Sr2PbSnO6 (P21/c) (under 12 GPa) was studied in PBEsol (remark: without LO-TO splitting), where its top optical phonon equals 725 cm-1. Mo6IrPt (P4/mmm) was studied in PET-MAD-S 1.6 (machine-learned potential) (remark: without LO-TO splitting), where its top optical phonon equals 201 cm-1. Ba2Ag (I4/mmm) was studied in PBEsol (remark: without LO-TO splitting), where its top optical phonon equals 93 cm-1. Within BEEF-vdW, beta-cristobalite SiO2 (I-42d) (-0.8% biaxial strain in the (001) plane) is found to have a volume of 15 Å³/atom. In the lab, unstrained SiO2 (P3121) shows a volume of 12.58 Å³/atom (diffraction). Within rev-vdW-DF2, AgCuCdSnS4 (I-4) (remark: doubtful: the gap is so narrow that the bands may be crossed or inverted) is found to have a theoretical band gap of 0.1 eV. Within HSE06, FeNi7 (Fm-3m) (remark: doubtful: the cell isn't fully relaxed; without LO-TO splitting) is found to have a top optical phonon of 306 cm-1. CeFeGe3 (I4mm) (under 2.5 GPa) was studied in PBEsol (remark: without LO-TO splitting), where its top optical phonon equals 344 cm-1. Within PET-OMat-S+D3(BJ) (machine-learned potential), RbSnSb (R3m) (remark: without LO-TO splitting) is found to have a top optical phonon of 172 cm-1. TiWTaC3 (P3m1) was studied in r2SCAN+rVV10, where its energy of formation equals -0.6 eV/atom. Within rVV10, AgAuBr2Cl2 (P-1) ((001) in-plane biaxial strain of -3%) (remark: without LO-TO splitting) is found to have a top optical phonon of 312 cm-1. Within DD-r2SCANH, MgZn3Se3Te (Amm2) ((001) in-plane biaxial strain of +3%) is found to have a theoretical band gap of 2.6 eV. MgVO2 (C2/m) was studied in WC (remark: doubtful: the gap is so narrow that the bands may be inverted), where its hole mass (harmonic mean over directions) equals 2.721 m_e. Ba4As9P3 (P1) was studied in HSE06, where its density equals 4.883 g/cm³, its mean distance to the nearest neighbour equals 2.580 Å, its lattice constant a equals 6.676 Å, its lattice constant b equals 7.997 Å, its lattice constant c equals 8.666 Å and its mean distance from P to its 2 nearest neighbours equals 2.284 Å. Within PBEsol, TaSiP (P4/nmm) (with the lattice vectors of TaSiAs) is found to have a resistivity from phonons at 300 K (in the basal plane) of 45.53 μΩ cm, a resistivity from phonons at 300 K (along c) of 55.49 μΩ cm, an electron-phonon coupling constant λ of 0.303 and an electrons' mean free path at 300 K of 6.668 nm. Within PBEsol, Cs4Cu4Te3Se (Cm) (-4.5% uniaxial strain along [100]) (remark: without LO-TO splitting) is found to have a top optical phonon of 310 cm-1. MoS3 (Pbcn) was studied in HISS (remark: doubtful: it relaxed to a cell whose proportions differ from the given one's by over 8%), where its theoretical smallest direct gap equals 2.624 eV. Within HSE06, Cd6TeSe5 (P31m) (remark: doubtful: it includes the strain energy of another functional's geometry) is found to have an energy of mixing from CdSe and CdTe in the P63mc structure of 5.520 meV/atom. CaMgTl2Br3Cl3 (P1) was studied in PBEsol, where its hole mass (harmonic mean over directions) equals 1.450 m_e, its shear modulus (Hill average) equals 10.82 GPa, its Young's modulus (Hill average) equals 28.56 GPa, its highest zone-centre vibration of the computed cell equals 294.2 cm⁻¹, its energy of mixing from CaMgTl2Cl6 and CaMgTl2Br6 in the R-3 structure equals -3.837 meV/atom and its Poisson's ratio (Hill average) equals 0.320. Within LDA, MgGeAsP (I212121) (remark: doubtful) is found to have a mean electron mass of 0.24 m_e. Within PET-MAD-S 1.6 (machine-learned potential), Sr2Hg4AlInSi2 (C2) is found to have a lowest optical phonon at the zone centre (negative if imaginary) of 21.18 cm⁻¹. Rb2NaP (P63/mmc) (+1.5% equibiaxial strain in (0001), other strain components zero) was studied in r²SCAN, where its energy relative to the unstrained cell equals 2.064 meV/atom and its mean in-plane stress, positive in tension equals 0.629 GPa. Within HSE06+BSE, Ra2MgF6 (I4/mmm) is found to have a refractive index at 589 nm with excitons of 1.619. TiMnRu2 (P4/mmm) was studied in MACE-MPA-0 (machine-learned potential), where its elastic constant C44 equals 115.2 GPa, its Poisson's ratio (Hill average) equals 0.289, its longitudinal speed of sound in a polycrystal equals 6.574 km/s, its transverse speed of sound in a polycrystal equals 3.579 km/s and its elastic Debye temperature equals 492.7 K. Rh3CuGa2 (P-3m1) was studied in r²SCAN, where its density of states within about 0.2 eV of the Fermi level equals 0.471 states/eV per atom. Within r²SCAN, LaPd4Zn (Cmmm) (-4.5% biaxial strain in the (100) plane, other dimensions held) (remark: without LO-TO splitting) is found to have a top optical phonon of 303 cm-1. Within SevenNet-0+D3(BJ) (machine-learned potential), CaO3 (Aea2) is found to have a shear modulus (Hill average) of 25.90 GPa, a Young's modulus (Hill average) of 69.20 GPa, a Poisson's ratio (Hill average) of 0.336, a longitudinal speed of sound in a polycrystal of 5.993 km/s, a transverse speed of sound in a polycrystal of 2.981 km/s and an elastic Debye temperature of 428.6 K. La2W4Pb2SiGeC2 (I4mm) was studied in MACE-MPA-0 (machine-learned potential), where its shear modulus (Hill average) equals 66.84 GPa, its Young's modulus (Hill average) equals 174.8 GPa, its elastic constant C11 equals 284.1 GPa, its elastic constant C12 equals 152.2 GPa, its elastic constant C13 equals 88.57 GPa and its elastic constant C33 equals 190.6 GPa. Within r²SCAN, PbTiO3 (P21/m) is found to have a mean electronic relative permittivity of 5.017 and a long-wavelength refractive index (mean over directions) of 2.240. Measurements on PbTiO3 (P4mm) find an electronic permittivity of 7 (300 K). Measurements on PbTiO3 (tetragonal, P4mm) find a refractive index of 2.75 (at 589 nm). Within PBEsol, Si7C (Pmm2) (-0.8% uniaxial strain along [100]) is found to have an energy relative to the unstrained cell of 0.598 meV/atom and a uniaxial stress, positive in tension of -1.372 GPa. Within PBEsol, TaTi3Si8 (C222) is found to have a theoretical band gap of 0.0 eV. Within rev-vdW-DF2, HgNi (Pm-3m) ((001) in-plane biaxial strain of -2.25%) is found to have a density of states within about 0.2 eV of the Fermi level of 0.624 states/eV per atom, a mean Fermi velocity of 5.239 10⁵ m/s, an energy relative to the unstrained cell of 1.695 meV/atom and a mean in-plane stress, positive in tension of -0.386 GPa. Within PBEsol, baddeleyite-type HfO2 ([001]–[010] shear strain: +1.12%) is found to have a lowest optical phonon at the zone centre (negative if imaginary) of 115.6 cm⁻¹, a mean electronic relative permittivity of 4.949 and a long-wavelength refractive index (mean over directions) of 2.225. Measurements on HfO2 (monoclinic, P21/c) find a refractive index of 1.88 (film, at 630 nm, sputtered 120 min, 410 nm thick, spectrophotometry). Measurements on unstrained HfO2 (phase not stated) find an electronic permittivity of 4 (refractive index squared).